When the (100) surface of CsCNS (Pnma) (7.9 Å film) is calculated with PBEsol, the ionisation energy is 5.47 eV.
When niobia (#8) is calculated with MACE-MPA-0 (machine-learned potential), the cell volume per atom is 13.5 A^3/atom. Measurements on Nb2O5 (C2/c) find a volume of 11.91 Å³/atom (diffraction).
When a neutral Y-site vacancy (VY) (site 1 of 3) in Y$_{3}$GaAlN$_{5}$ (#8) (30-atom cell, from the pure elements) is calculated with PET-OMat-S (machine-learned potential), the ΔE$_{f}$ is 7.37 eV.
When Hf on the Ti site (HfTi) (site 2 of 3) in TaTi$_{3}$Si$_{4}$ (#47) (16.7% Hf) is calculated with r2SCAN, the D(E) averaged from about 0.4 eV below to about 0.4 eV above E$_{F}$ is 0.513 states/eV per atom.
We ran PBE on a film with its surfaces parallel to the (010) planes of LaPt$_{2}$GeSi (about 11 Å thick ({100} on the underlying tetragonal axes), with Lu for the outermost La) and found that its work function is 4.40 eV.
When the (010) surface of In4P2AsSb (Cm) (4.3 Å film) is calculated with PBEsol, the ionisation energy is 5.16 eV.
When TiSnSi$_{8}$C$_{10}$ (#160) is calculated with PET-OMat-S+D3(BJ) (machine-learned potential), the bulk modulus B is 196 GPa.
We ran rev-vdW-DF2 on Ta$_{3}$CN$_{2}$ (#38) and found that its D(E) averaged from about 0.2 eV below to about 0.2 eV above E$_{F}$ is 0.220 states/eV per atom.